First-principles data

* Mg₂CdZnSe₄ (Amm2): r²SCAN a 4.186 Å, lattice parameter b 8.405 Å, lattice constant c 11.82 Å, density ρ 4.330 g cm⁻³, average nearest-neighbor distance ⟨d_NN⟩ 2.524 Å
* BaNiPF (P4/nmm), ε_biax = -0.8% in the (001) plane: HSE calculated energy gap 0.00 eV
* InGa5P3Bi3 (P3m1): vdW-DF3-opt2 density of states within about 0.4 eV of the Fermi energy 0.230 states/eV per atom
* CaZn2TeO6 (R3): MACE-MPA-0+D3(BJ) (machine-learned potential) atomic volume 12.0 Å^3/atom
* BaSr₂Pb₃Se₄S₂ (C2): r2SCAN0 E_mix (ref. BaSr₂Pb₃S₆ and BaSr₂Pb₃Se₆, both C2/m) 7.148 meV/atom
* Ga₂AlNP₂ (I4̄m2), +3% uniaxial strain parallel to [001]: r2SCAN+rVV10 atomic volume 17.1 Å^3/atom
* Fe₂Pt₃Co (C2/m): PBEsol+DMFT maximum dynamically screened moment of a d shell in the paramagnetic state 2.739 μB, max. instantaneous d moment 2.918 μB
* 2H-SiC (P63mc), +1.5% shear strain between [1-100] and [11-20]: r²SCAN strain energy 1.549 meV/atom, shearing stress 3.201 GPa
* CsRb₂Au₃Sb₂ (R3̄m): SCAN harmonic mean of the directional hole effective masses 0.427 mₑ
* BaSe₂S (P4̄2₁m): GGA-PBEsol formation energy -1.07 eV atom⁻¹
* rock-salt tantalum(IV) carbide, ε_biax = -0.5% in the (110) plane: GGA-PBEsol atomic volume 10.9 Å^3/atom [measured: unstrained TaC (Fm-3m): volume 11.04 Å³/atom (diffraction)]
* Sc₂PN (P4/mmm), under 4.5 GPa pressure: HSE (remark: without LO-TO splitting) top zone-centre optical mode 474 cm-1
* Z phase (NbCrN), -2% uniaxial strain parallel to [001]: HSE density of states within about 0.2 eV of the Fermi energy 0.306 states/eV per atom, strain energy 7.037 meV/atom, stress along the uniaxial loading direction (positive for tension) -10.68 GPa
* FeMn₄ (I4/m), under 8 GPa pressure: HISS (remark: doubtful: the run may have ended in a false, metastable or unconverged electronic or spin state) density of states within about 0.4 eV of the Fermi energy 0.510 states/eV per atom, highest spin moment of any atom 4.444 μB
* Zr₃ZnGa₃Ge₂ (P6̄2m): r²SCAN formation energy -0.48 eV atom⁻¹
* Ga₂PN (P3m1): LDA density of states within about 0.2 eV of the Fermi energy 0.080 states/eV per atom
* BaMg₂P₂O₈ (R3̄): GGA-PBEsol atomic volume 12.0 Å^3/atom
* Cd₄ZnSe₅ (R3̄m): GGA-PBEsol formation energy -0.44 eV atom⁻¹
* Cd₂SeO (Cm): r²SCAN (remark: doubtful: the cell and its end members may not have kept one structure) E_mix (ref. CdSe and CdO, both P63mc) 85.94 meV/atom
* RbLiBr2 (P4/nmm): BEEF-vdW (remark: doubtful) harmonic mean of the directional hole effective masses 0.920 mₑ
* beta-white elemental phosphorus, under 1.5 GPa pressure: PET-MAD-S 1.6+D3(BJ) (machine-learned potential) (remark: without LO-TO splitting) top zone-centre optical mode 625 cm-1 [measured: P (orthorhombic A17 black phosphorus, Cmce) at ambient pressure: highest zone-centre phonon 467 cm⁻¹ (Raman)]
* GaAl₆P₇ (R3m): GGA-PBEsol B_0 87 GPa
* InAl₂P₃ (Immm): PET-OMAD-S (machine-learned potential) (remark: without LO-TO splitting) top zone-centre optical mode 325 cm-1
* BaTiO₃ (barium metatitanate) (Amm2), shear strain of +2.25% between the [100] and [001] directions: r²SCAN average nearest-neighbor distance ⟨d_NN⟩ 2.048 Å, shortest center-to-vertex distance in the Ba coordination polyhedron 2.769 Å, longest center-to-vertex distance in the Ba coordination polyhedron 2.981 Å